chloranil (C6O2Cl4): theory against experiment

Formation energy
- calculated, r2SCAN+D4: -0.243 eV/atom
- experiment: -298 kJ/mol, or -0.2574 eV/atom (formation enthalpy, quoted from the NIST WebBook)

Volume
- calculated, r2SCAN+rVV10: 16.25 Å³/atom
- calculated, vdW-DF-C09: 14.89 Å³/atom
- calculated, r2SCAN+D4: 16.7 Å³/atom
- calculated, HSE06+D3(BJ): 17.02 Å³/atom
- calculated, SevenNet-l3i5+D3(BJ) (machine-learned potential): 17.14 Å³/atom
- calculated, r2SCAN+D3(BJ): 16.6 Å³/atom
- calculated, rVV10: 16.33 Å³/atom
- calculated, HSE06+D3: 17.75 Å³/atom
- experiment: 16.71 Å³/atom (123 K, diffraction)

Highest zone-center phonon (calculated without LO-TO splitting)
- calculated, SevenNet-l3i5+D3(BJ) (machine-learned potential): 1721 cm⁻¹
- calculated, rVV10: 1631 cm⁻¹
- calculated, r2SCAN+D3(BJ): 1714 cm⁻¹
- calculated, HSE06+D3(BJ): 1781 cm⁻¹
- experiment: 1690 cm⁻¹ (powder, FTIR absorption)